- RuMnKO$_{6}$ (P312): HSE calculated smallest direct band-gap energy E$_{g}$,dir 1.81 eV
- Ni$_{2}$HgI$_{6}$ (P-31m): HSE calculated smallest direct band-gap energy E$_{g}$,dir 2.33 eV, calculated E$_{gap}$ with SO coupling 1.94 eV
- Rb2SrV3F12 (C2/m): HSE calculated smallest direct band-gap energy E$_{g}$,dir 1.04 eV
- EuSrH$_{2}$Br$_{2}$ (P4mm): HSE calculated smallest direct band-gap energy E$_{g}$,dir 2.87 eV
- CuCrHfS4 (Imma): r²SCAN calculated smallest direct band-gap energy E$_{g}$,dir 0.48 eV, calculated E$_{gap}$ with SO coupling 0.47 eV
- NpY$_{2}$Ca$_{3}$N$_{6}$ (C2/m): HSE calculated smallest direct band-gap energy E$_{g}$,dir 2.80 eV
- Y$_{4}$SeS$_{5}$ (Immm): r²SCAN+rVV10 calculated smallest direct band-gap energy E$_{g}$,dir 0.73 eV
- In$_{4}$ScCl$_{7}$ (C2/m): HSE calculated smallest direct band-gap energy E$_{g}$,dir 2.50 eV, calculated E$_{gap}$ with SO coupling 2.50 eV
- Sn$_{2}$CaRb$_{3}$Cl$_{9}$ (P-3m1): HSE calculated smallest direct band-gap energy E$_{g}$,dir 3.08 eV, calculated E$_{gap}$ with SO coupling 2.89 eV, calculated lowest direct bandgap including spin-orbit interaction 2.89 eV
- magnesium molybdate (I4$_{1}$/amd): HSE calculated smallest direct band-gap energy E$_{g}$,dir 5.18 eV, calculated E$_{gap}$ with SO coupling 5.18 eV; vs measured: MgMoO4 (C2/m): optical gap 4.97 eV (the energy at which the edge's Urbach tails converge, from 100 to 500 K, by optical absorption, on a single crystal)
- Os$_{3}$PuK$_{2}$O$_{12}$ (C2): HSE calculated smallest direct band-gap energy E$_{g}$,dir 0.60 eV
- thallium hexafluorogermanate (P-3m1): HSE calculated smallest direct band-gap energy E$_{g}$,dir 6.05 eV, calculated E$_{gap}$ with SO coupling 5.80 eV, calculated lowest direct bandgap including spin-orbit interaction 5.83 eV
- CuCaSrO$_{2}$Cl$_{2}$ (I4mm): HSE calculated smallest direct band-gap energy E$_{g}$,dir 3.69 eV
- trigonal NaTlPbCl6 (No. 163): HSE calculated smallest direct band-gap energy E$_{g}$,dir 3.15 eV, calculated E$_{gap}$ with SO coupling 3.07 eV, calculated lowest direct bandgap including spin-orbit interaction 3.14 eV
- MgCoGe2O6 (P21/c): HSE calculated smallest direct band-gap energy E$_{g}$,dir 3.35 eV
- Li$_{3}$WP$_{2}$O$_{8}$ (C2/m): HSE calculated smallest direct band-gap energy E$_{g}$,dir 3.67 eV
- CuGd$_{2}$NaS$_{4}$ (Cmcm): HSE calculated smallest direct band-gap energy E$_{g}$,dir 1.98 eV
- CuPrSrSe$_{2}$S (Cmcm): r²SCAN (remark: 4f levels left out) calculated smallest direct band-gap energy E$_{g}$,dir 1.55 eV
- α-CaCl$_{2}$·4H$_{2}$O: HSE calculated smallest direct band-gap energy E$_{g}$,dir 6.79 eV, calculated E$_{gap}$ with SO coupling 6.78 eV
- FrMo3O8 (P-3m1): r²SCAN+U calculated smallest direct band-gap energy E$_{g}$,dir 2.59 eV, calculated E$_{gap}$ with SO coupling 2.42 eV
- Li8Pb2Mn2O11 (P1): r²SCAN+U calculated smallest direct band-gap energy E$_{g}$,dir 1.41 eV, calculated E$_{gap}$ with SO coupling 1.37 eV
- C12H14N4O4 (P-1): HSE calculated smallest direct band-gap energy E$_{g}$,dir 2.56 eV, calculated E$_{gap}$ with SO coupling 2.52 eV
- Ca$_{2}$TeO$_{5}$ (C2/c): r²SCAN calculated smallest direct band-gap energy E$_{g}$,dir 3.58 eV, calculated E$_{gap}$ with SO coupling 3.39 eV
- orthorhombic KCaZnF6 (No. 74): HSE calculated smallest direct band-gap energy E$_{g}$,dir 2.03 eV
- MgScO$_{4}$B (Pmc2$_{1}$): HSE calculated smallest direct band-gap energy E$_{g}$,dir 5.37 eV, calculated E$_{gap}$ with SO coupling 5.29 eV
- Na$_{4}$CoO$_{3}$ (sodium cobalt oxide) (Cc): r²SCAN+U calculated smallest direct band-gap energy E$_{g}$,dir 1.95 eV
- SnBeK$_{2}$F$_{6}$ (P1): HSE calculated smallest direct band-gap energy E$_{g}$,dir 5.95 eV, calculated E$_{gap}$ with SO coupling 5.89 eV, calculated lowest direct bandgap including spin-orbit interaction 5.93 eV
- InZnAgSe$_{3}$ (Cm): HSE calculated smallest direct band-gap energy E$_{g}$,dir 0.95 eV, calculated E$_{gap}$ with SO coupling 0.95 eV
- AlYGeO$_{5}$ (C2/c): HSE calculated smallest direct band-gap energy E$_{g}$,dir 5.32 eV, calculated E$_{gap}$ with SO coupling 5.29 eV
- Ag3HfF7 (Cm): HSE calculated smallest direct band-gap energy E$_{g}$,dir 3.49 eV, calculated E$_{gap}$ with SO coupling 3.39 eV, calculated lowest direct bandgap including spin-orbit interaction 3.43 eV
- Y$_{4}$Si$_{3}$S$_{12}$ (R3c): HSE calculated smallest direct band-gap energy E$_{g}$,dir 3.06 eV, calculated E$_{gap}$ with SO coupling 3.05 eV; vs measured: band gap 2.5 eV (trigonal)
- Al$_{2}$InN$_{3}$ (Cc): HSE calculated smallest direct band-gap energy E$_{g}$,dir 3.27 eV, calculated E$_{gap}$ with SO coupling 3.21 eV